Calculations on monoclinic Pt₂Pd₂GeSi₃ (Pm, no. 6) (-1% biaxial strain in the (001) plane) with PET-OMAD-S (machine-learned potential) yield a strain energy of 2.007 meV per atom and a direction-averaged in-plane stress σip (positive for tension) of -2.114 GPa.

Calculations on trigonal Ag₅LiF₆ (P3̄m1, no. 164) (on the lattice of Na5LiF6) with GGA-PBE (remark: doubtful) yield a density of electronic states g(E) within roughly 0.4 eV on either side of the Fermi level of 0.115 states/eV per atom.

With GGA-PBE, we obtain for monoclinic GaAl₃As₄ (Pm, no. 6) a volume of 23.7 Å3/atom.

With GGA-PBE, we obtain for monoclinic GaAlS₃ (C2/m, no. 12) a volumetric mass density of 3.306 g/cc, an average distance from each atom to its closest neighbor of 2.317 Å, a length of lattice vector a of 15.51 Å, a b of 3.643 Å, a c lattice constant of 7.035 Å and a cell angle beta (conventional cell) of 102.9 °.

With GGA-PBE, we obtain for monoclinic In₃GaSbAs₃ (Pm, no. 6) a calculated energy gap of 0.00 eV.

Calculations on B3 aluminum antimonide (+1% biaxial strain in the (111) plane) with GGA-PBEsol (remark: without LO-TO splitting) yield a maximum zone-center phonon frequency (no LO-TO splitting) of 309 1/cm. Experimentally, unstrained AlSb (F-43m) has a highest zone-centre phonon of 319 cm⁻¹ (infrared reststrahlen reflectivity).

Calculations on tetragonal Sr₂CuO₄ (I4/mmm, no. 139) (+3% uniaxial strain along [001]) with DFT-LDA (remark: doubtful) yield a density of electronic states g(E) within roughly 0.2 eV on either side of the Fermi level of 0.451 states/eV per atom.

With PET-MAD-S 1.6 (machine-learned potential), we obtain for α-Ti (P63/mmc) (+1.5% biaxial strain in the (0001) plane, other dimensions held) a strain energy of 5.906 meV per atom and a direction-averaged in-plane stress σip (positive for tension) of 3.580 GPa.